DFT results

orthorhombic MoNb3W2 (space group #74) / DFT-r2SCAN / E_f: -0.1 eV atom⁻¹
rhombohedral Te3Zr2 (space group #167) / r²SCAN+rVV10 / E_f: -1.0 eV atom⁻¹
rhombohedral Au2GaGe (space group #160) / DFT-r2SCAN / E_f: 0.0 eV atom⁻¹
tetragonal AgBr6CaRb2 (space group #123) / r²SCAN+rVV10 / E_f: -1.6 eV atom⁻¹
orthorhombic Fe3Y2 (space group #64) / DFT-r2SCAN / E_f: 0.1 eV atom⁻¹
YbHgSn (space group P63mc) / DFT-r2SCAN / E_f: -0.6 eV atom⁻¹
V14MoIr (space group P4/mmm) / DFT-r2SCAN / E_f: -0.2 eV atom⁻¹
YSc7 (space group Fm-3m) / DFT-r2SCAN / E_f: 0.1 eV atom⁻¹
tetragonal Al4Ca2Ge2Pt (space group #139) / DFT-r2SCAN / E_f: -0.8 eV atom⁻¹
O4PbW-III / DFT-r2SCAN / E_f: -2.1 eV atom⁻¹; vs experimental value: O4PbW (I41/a): formation enthalpy -1121 kJ/mol (298 K, Kubaschewski's thermochemical tables)
HfZrMoCu (space group F-43m) / DFT-r2SCAN / E_f: -0.1 eV atom⁻¹
orthorhombic Pd3PtTi2 (space group #65) / DFT-r2SCAN / E_f: -0.7 eV atom⁻¹
orthorhombic InIrS (space group #31) / DFT-r2SCAN / E_f: -0.4 eV atom⁻¹
orthorhombic CoNiW (space group #44) / DFT-r2SCAN / E_f: 0.1 eV atom⁻¹
trigonal Br9CaMn2Rb3 (space group #164) / r²SCAN+U+rVV10 / E_f: -1.8 eV atom⁻¹
La6Ir3Ge (space group P21/m) / DFT-r2SCAN / E_f: -0.8 eV atom⁻¹